Simulation summary

When KAlO2 (space group I-42d) is calculated with HSE06, the average volume per atom is 14.5 Å³ per atom. In experiments on KAlO2 (Pbca), the volume is 14.35 Å³/atom (diffraction).
We ran r²SCAN on RbBrCl2 (space group R-3m) and found that its average volume per atom is 30.7 Å³ per atom.
When CeB2 (space group P6/mmm) is calculated with r²SCAN, the average volume per atom is 12.3 Å³ per atom.
When Hf2IrGe (space group Cm) is calculated with r²SCAN, the average volume per atom is 18.4 Å³ per atom.
When Gd2SiS (space group R-3m) is calculated with PBE, the average volume per atom is 24.1 Å³ per atom.
When NiAs-type AlAs (space group P63/mmc) is calculated with r²SCAN, the average volume per atom is 18.1 Å³ per atom. In the lab, AlAs (F-43m) shows a volume of 22.67 Å³/atom (diffraction).
When KTi2VO6 (space group Cmcm) is calculated with r2SCAN+rVV10, the average volume per atom is 13.1 Å³ per atom.
When MgNi2H3 (space group I4/mmm) is calculated with r²SCAN, the average volume per atom is 7.7 Å³ per atom.